Calculated properties

Crystal & Symmetry & System & Theory & Remark & Result & experiment \\
\hline
rock-salt scandium nitride & - & - & PBE & - & volume per atom 11.5 Å³/atom & volume = 10.94 Å³/atom (diffraction) \\
PbTe (lead telluride) & Cmcm, orthorhombic & - & LDA & doubtful & orientationally averaged effective hole mass (harmonic average) 0.121 mₑ & PbTe (halite, Fm-3m): hole mass = 0.14 m_e (density-of-states) \\
vacancy-ordered double perovskite potassium hexachlorotitanate & Fm-3m, cubic & - & PBEsol & - & volume per atom 25.5 Å³/atom & volume = 26.08 Å³/atom (diffraction) \\
Sc2GaAlO6 & Cm & on the lattice of In2GaAlO6 & WC & - & theoretical electronic band gap 3.31 eV & - \\
ordered Zr0.6Ti0.4N & I4/mmm, tetragonal & - & PET-OMat-S (machine-learned potential) & - & volume per atom 11.3 Å³/atom & - \\
ordered Ga0.75In0.25Sb & P-43m, cubic & - & PBEsol & doubtful; without LO-TO splitting & highest-frequency Γ mode without LO–TO splitting 199 cm⁻¹ & - \\
β-Si3N4 & P63/m & +2% biaxial strain in the (0001) plane, other dimensions held & PBE+D3 & - & theoretical direct gap E_g,dir 4.534 eV & unstrained Si3N4 (γ, spinel, Fd-3m): band gap = 5.05 eV (direct) \\
Cs2Pb2ClBr5 & Fmm2, orthorhombic & - & PBEsol & - & effective mass of electrons 0.22 mₑ & - \\
M'-yttrium tantalate & P2/c, monoclinic & at 2.5 GPa & PBE & - & unit cell dimension a 5.129 angstrom; length of lattice vector b 5.474 angstrom; c-axis length 5.318 angstrom; crystal density 7.475 g/cc; mean nearest-neighbour distance 1.986 angstrom; shortest Y–X distance (X in the first shell) 2.286 angstrom & YTaO4 (M' monoclinic, P2/c): density = 7.55 g/cm³ (lightly doped phosphor); YTaO4 (P2/c): a = 5.11, c = 5.292 Å (XRD, on the paper's own axes) \\
Nb3N2O3 & Cmc21, orthorhombic & - & WC & - & enthalpy of formation -2.02 eV per atom & - \\
Ge3SSe2 & P-3m1, trigonal & at 3 GPa & PBEsol & - & unit cell dimension a 3.826 angstrom; c-axis length 9.362 angstrom; crystal density 5.707 g/cc; mean nearest-neighbour distance 2.691 angstrom; average of the 6 shortest interatomic distances from the Ge site 2.705 angstrom & - \\
Rb2Ni3S4 & Fmmm, orthorhombic & [010] axis strained uniaxially by -2.25% & PBEsol & - & strain averaged over the two transverse directions 0.840 % & - \\
Cu2GeO2 & C2/c, monoclinic & - & MACE-MPA-0 (machine-learned potential) & - & arithmetic mean of the Voigt and Reuss shear moduli 23.03 GPa; VRH Young's modulus 60.85 GPa; ν_H 0.321; v_L (polycrystal) 3.891 km s⁻¹; polycrystalline transverse sound velocity 1.998 km s⁻¹; elastic-constant Debye temperature T_D 280.9 K & - \\
Ge2BiSbSe5 & R3m, rhombohedral & - & rev-vdW-DF2 & - & volume per atom 26.3 Å³/atom & - \\
1T-platinum diselenide & - & at 0.5 GPa & PBE+D3(BJ) & - & unit cell dimension a 3.768 angstrom; c-axis length 4.777 angstrom; crystal density 9.979 g/cc; mean nearest-neighbour distance 2.525 angstrom; shortest Pt–X distance (X in the first shell) 2.525 angstrom; longest Pt bond length in the first coordination shell 2.525 angstrom & PtSe2 (1T, P-3m1) at ambient pressure: a = 3.728, c = 5.081 Å; PtSe2 (P-3m1) at ambient pressure: density = 9.53 g/cm³ \\
Sn2Si3C4Ge & P3m1 & -1.5% biaxial strain in the (0001) plane & LAK & - & N(E) within ~0.2 eV of E_F 0.141 states/eV per atom & - \\